DFT results

monoclinic Ge3 Si5 (space group Pm), gallium substitutional on silicon (site 5 of 5), 1 out of 20 by DFT-PBE → cell parameter a 6.838 angstrom, lattice parameter b 3.956 angstrom, c-axis lattice parameter 6.839 angstrom, average distance from the impurity site to the 4 nearest atoms 2.445 angstrom, relative variation of the volume per atom 0.659 %
cubic Si7 Sn1 (space group P4̄3m), neutral tin vacancy, 32-atom host supercell by DFT-PBEsol (remark: doubtful: the moment doesn't fit the electron count, so bands are partly filled on this k-mesh) → total spin magnetic moment of the cell 0.664 μB, largest local spin magnetic moment μ_spin 0.038 μB
monoclinic Bi1 Cl8 Hg3 S2 Sb1 (space group Cm) by r2SCAN+D3(BJ) → transverse wave speed cT in a polycrystalline solid 1.457 km/s, Debye temperature from elastic constants 162.8 K
Ga2NP (space group R3m), Ge substituting for P, 1 in 7 by DFT-PBEsol → ΔE_sub 1.7 eV
hexagonal Ga2 Se1 Te1 (space group P6₃mc), sheet, 1 layer thick by HSE06@PBE (remark: doubtful) → electron affinity (EA) 3.5 eV
monoclinic Ca2 Mn1 O8 Ti2 (space group C2/m) by PET-OMat-S+D3(BJ) (machine-learned potential) → V/N 12 Å^3/atom
fcc Al, (3 1 1) surface plane, 10.9 Å thick film by r2SCAN+D3(BJ) → work function Φ 4.3 eV; vs lab value: Al (Fm-3m): work function 4.1 eV (gate electrode metal)
brookite TiO2 (space group Pbca), (010) surface, 9.2 Å film by WC → E_vac − E_VBM 7.9 eV; vs lab value: TiO2 (anatase, I41/amd): ionisation energy 7.3 eV (valence band maximum relative to vacuum)
CsRbSnCl6 (space group F-43m) by DFT-PBEsol → calculated band-gap energy 2.5 eV
alpha-quartz GeO₂ (space group P3₂21), (0001) surface plane, 9.5 Å thick film by PET-OMat-S (machine-learned potential) → γ_surf 0.5 J m-2
trirutile-type MgTa₂O₆, (0 0 1) surface plane, 18.4 Å thick film by PBE0@PBE → calculated band-gap energy 5.4 eV; vs lab value: bulk MgTa2O6 (P42/mnm): band gap 4.28 eV (absorption edge in optical transmission)
trigonal C4 Hf1 Mo1 Si2 (space group P3m1), tungsten substitutional on molybdenum, 1 out of 4 by DFT-PBEsol (remark: doubtful: it includes the strain energy of another functional's geometry) → ΔE_sub 0.0 eV
hexagonal C2 W1 Zr1 (space group P6̄m2) by DFT-PBE → density of states within about 0.4 eV of the Fermi energy 0.565 states/eV per atom
monoclinic As1 Br1 Hf2 O2 (space group P2₁) by DFT-PBE → calculated band-gap energy 1.2 eV
Si2CN4 (space group Aea2), (100) surface, 5.5 Å film by optB88-vdW (remark: doubtful: it includes the strain energy of another functional's geometry) → γ_surf 1.5 J m-2
monoclinic B2 Mg1 O6 Sr2 (space group C2/m) by MACE-MPA-0+D3(BJ) (machine-learned potential) → formation energy from the elements -3.0 eV atom⁻¹